formula, symmetry, case, experiment, theory, theoretical widest gap near the Fermi level [eV], theoretical gap between filled and empty levels [eV]
Ga4SeS3, P3m1, "neutral Ga-on-Se antisite, under -0.8% of biaxial strain in the (0001) plane, 32-atom cell", -, rev-vdW-DF2, 0.344, 0.000
hexagonal zinc telluride, P63mc, "neutral Te vacancy defect, 36-atom simulation cell", "ZnTe (P63mc): band gap = 2.3 eV (nanostructure, micro-photoluminescence of single nanowires at room temperature)", PBEsol, 1.444, 1.444